* PbHf$_{2}$Ba$_{3}$O$_{9}$ in P$\bar{3}$m1: PBEsol0 volume 14.5 Å³/atom
* TeO$_{2}$ in P4$_{2}$/mbc: HSE06+D3(BJ) volume 15.7 Å³/atom; vs measured: TeO2 (P41212): volume = 14.66 Å³/atom (diffraction)
* Ti$_{3}$C$_{2}$N in Immm: PET-OMAD-S (machine-learned potential) volume 9.7 Å³/atom
* AlZnY$_{2}$ in Amm2: HSE12 volume 24.4 Å³/atom